With PBEsol, we obtain for FrCsAgAlCl6 [#216] a heat of formation of -1.57 eV atom⁻¹.
Calculations on MgCd2Te3 [Cmc21] (-2.25% uniaxial strain along [001], other dimensions held) with DSH yield a calculated lowest direct band-gap energy E_dir of 2.668 eV.
Calculations on Ag2CdSiSTe3 [#8] with TM yield a heat of formation of -0.14 eV atom⁻¹.
With rVV10, we obtain for Th3Te3H3IBr2 [Cm] an incompressibility of 32 GPa.
With B3LYP, we obtain for Zn3Sb6Se2S [#8] (remark: doubtful: it includes the strain energy of another functional's geometry) a formation energy referenced to the R3m phases of ZnSb2Se and ZnSb2S of -0.957 meV per atom.
Calculations on AgAlO2 [#122] with PBEsol yield a volume of 12.5 A^3/atom. In the lab, AgAlO2 (P63/mmc) shows a volume of 11.09 Å³/atom (diffraction).
Calculations on RbNaSe [#129] with r2SCAN+D4 yield a direction-averaged hole mass mh (harmonic mean) of 1.238 m_0.
Calculations on Sr5ZnO6 [C2/m] with PBEsol0 yield a calculated lowest direct band-gap energy E_dir of 4.824 eV.
Calculations on ordered Zr2PSe1.5S0.5 [#6] with r2SCAN+D3(BJ) yield a mean separation ⟨d⟩ between sulfur and its 3 closest neighbors of 2.568 angstrom and a mean separation ⟨d⟩ between selenium and its 3 closest neighbors of 2.686 angstrom.
Calculations on MgTaCo2 [P4/mmm] (+1.6% biaxial strain in the (001) plane) with r²SCAN yield a density of states within about 0.2 eV of the Fermi energy of 0.502 states/eV per atom, a mean carrier speed at the Fermi energy of 3.793 10⁵ m/s, a spin polarization near the Fermi level of 27.88 %, a maximum spin magnetic moment on a single atom of 1.053 μ_B, a strain energy of 7.221 meV per atom and a mean in-plane stress (negative in compression) of 4.936 GPa.
With HSE06, we obtain for AlB4P4Sb [#44] (remark: doubtful: it includes the strain energy of another functional's geometry) a heat of formation of -0.18 eV atom⁻¹.
Calculations on HfZrTiTe3S3 [#1] with SCAN+rVV10 yield a volume of 26.3 A^3/atom.
Calculations on ZrWSn2S8 [C2/m] with PET-MAD-S 1.6 (machine-learned potential) yield a minimum optical phonon frequency ω_min at the Γ point (imaginary modes negative) of 45.51 cm⁻¹.
With HSE06, we obtain for Ga3B2P3Sb2 [R3m] (+0.5% biaxial strain in the (0001) plane) a calculated band gap Eg of 0.00 eV.
With PBEsol, we obtain for SrGdZn2Ga2 [P-3m1] (remark: without LO-TO splitting) a highest Γ-point phonon frequency of 205 cm⁻¹.
With PBEsol, we obtain for AuAg [#59] (remark: without LO-TO splitting) a highest Γ-point phonon frequency of 167 cm⁻¹.